Calculated properties

Ti2Si (space group I4/mcm) / DFT (PBEsol) / average volume per atom: 15.1 A^3/atom
Al2O3 (space group Cc) / r2SCAN+rVV10 / average volume per atom: 12.5 A^3/atom [observed: Al2O3 (R-3c): volume = 8.49 Å³/atom (298 K, diffraction)]
Y15MnGe16O56 (space group Cm) / r2SCAN meta-GGA / average volume per atom: 11.0 A^3/atom
In2BiTe (space group P-3m1) / r2SCAN+rVV10 / average volume per atom: 37.2 A^3/atom
PtCuSn2 (space group P-3m1) / r2SCAN+rVV10 / average volume per atom: 19.2 A^3/atom
NbTe4 (space group P4/mcc) / r2SCAN meta-GGA / average volume per atom: 30.2 A^3/atom [observed: volume = 27.67 Å³/atom (diffraction)]
Ba3SnO4 (space group Pmn21) / r2SCAN meta-GGA / average volume per atom: 20.3 A^3/atom
Hf3PSe3 (space group I4132) / r2SCAN+rVV10 / average volume per atom: 20.9 A^3/atom
Sc7Ga2Te2 (space group Imm2) / r2SCAN+rVV10 / average volume per atom: 22.5 A^3/atom
BiIn3Te2 (space group I4/mmm) / r2SCAN+rVV10 / average volume per atom: 29.9 A^3/atom
Tl3HoSe3 (space group P21/m) / r2SCAN+rVV10 / average volume per atom: 31.0 A^3/atom
In11TiW12O48 (space group Cmmm) / r2SCAN+U / average volume per atom: 12.0 A^3/atom